DFT results

Formula & Space group & System & Functional & Volume per atom [Å^3/atom] & experiment \\
\hline
montroydite (mercury oxide) & - & - & PET-OMat-S+D3(BJ) (machine-learned potential) & 16.9 & volume = 16.07 Å³/atom (diffraction) \\
tantalum disulphide (TaS$_2$) & Fmm2, No. 42 & started as Fmm2 & r2SCAN+rVV10 & 19.8 & TaS2 (P63/mmc): volume = 19.18 Å³/atom (diffraction) \\
Ti$_3$Sr$_2$BaO$_9$ & P4/mmm, No. 123 & +0.5% biaxial strain in the (100) plane & rigid-ion Morse (force field) & 12.4 & - \\
ZnNi$_2$ & Immm, No. 71 & - & MACE-MPA-0 (machine-learned potential) & 11.7 & - \\
C$_9$H$_4$Cl$_3$IO & P-1, No. 2 & - & r2SCAN+D3(BJ) & 15.0 & volume = 15.76 Å³/atom (296 K, diffraction) \\
ordered Ba$_{0.25}$Sr$_{0.75}$Se$_{0.25}$Te$_{0.75}$ & Amm2, No. 38 & -1% biaxial strain in the (010) plane & PET-OMAD-S (machine-learned potential) & 35.2 & - \\
Zn$_3$Ta & I4/mmm, No. 139 & - & PBEsol & 14.7 & - \\
ordered Mg$_{0.5}$Cd$_{0.5}$S$_{0.75}$Se$_{0.25}$ & Pmm2, No. 25 & - & WC & 24.4 & - \\